Computed values

Compound & Symmetry & Case & Functional & Remark & Result & measured \\
\hline
rhombohedral lead metastannate & R-3c, no. 167 & at a pressure of 6 GPa & r2SCAN & - & density 9.512 g/cm³; mean distance to the nearest neighbour 2.138 Å; shortest distance from Pb to another atom 2.524 Å & PbSnO3 (phase not stated) at ambient pressure: density 8.1 g/cm³ \\
trigonal Cr$_{2}$Ru & P-3m1, no. 164 & - & vdW-DF & doubtful & density of states within about 0.2 eV of the Fermi level 1.092 states/eV per atom; spin polarisation near the Fermi level 72.59 %; largest spin moment on one atom 1.821 μB & - \\
CuTlO2 & P-4m2 & - & PBEsol & - & elastic constant C44 -11.47 GPa & - \\
tetragonal Co$_{7}$Cr & P4/mmm, no. 123 & biaxial ε$_{∥}$ = +3%, (001) plane & PBEsol & doubtful & density of states within about 0.2 eV of the Fermi level 1.196 states/eV per atom; spin polarisation near the Fermi level -62.25 %; largest spin moment on one atom 1.734 μB; energy relative to the unstrained cell 15.48 meV/atom; mean in-plane stress, positive in tension 7.564 GPa & - \\
cubic Hg$_{7}$Pt & Fm-3m, no. 225 & - & r2SCAN & - & density 15.04 g/cm³; mean distance to the nearest neighbour 3.149 Å; lattice constant a 8.906 Å; mean distance from the Hg site to its 12 nearest neighbours 3.149 Å & - \\
rhombohedral ordered Mg$_{0.5}$Cd$_{0.5}$S$_{0.5}$Se$_{0.5}$ & R3m, no. 160 & under uniaxial strain of +1.5% in the [0001] direction & HSE06 & - & lattice constant a 4.163 Å; lattice constant c 41.55 Å; density 3.958 g/cm³; mean distance to the nearest neighbour 2.537 Å; shortest distance from Mg to its first shell of neighbours 2.463 Å; longest distance from Mg to its first shell of neighbours 2.592 Å & - \\
cubic AuGeRh$_{2}$ & Fm-3m, no. 225 & - & PBEsol+SOC & - & lowest optical phonon at the zone centre (negative if imaginary) 131.8 cm⁻¹ & - \\
SnS2 & Fd-3m & - & DD-r2SCANH & - & theoretical band gap 2.41 eV & SnS2 (CdI2 type, berndtite, P-3m1): band gap 2.2 eV \\
S$_{2}$Sb$_{2}$Se & - & nanosheet, biaxially strained in plane by +3% & PBEsol+D3(BJ) & - & electron affinity 4.57 eV & - \\
cubic plutonium antimonide & Fm-3m, no. 225 & - & HSE06 & - & net magnetic moment 2.54 μB per atom & net moment 0.335 μB/atom (by magnetisation measurements) \\
Ca2ScO3F & P4/nmm & - & PBEsol & doubtful & hole mass (harmonic mean over directions) 1.709 m_e & - \\
alpha-oxygen (O) & - & biaxially strained by -4.5% in the (100) plane, cell otherwise fixed & LDA & doubtful: the cells may differ in a second way, such as a distortion that only some of them made, so their differences needn't come from the stated change & hole mass (harmonic mean over directions) 3.227 m_e; energy relative to the unstrained cell 8.244 meV/atom; mean in-plane stress, positive in tension -1.445 GPa & - \\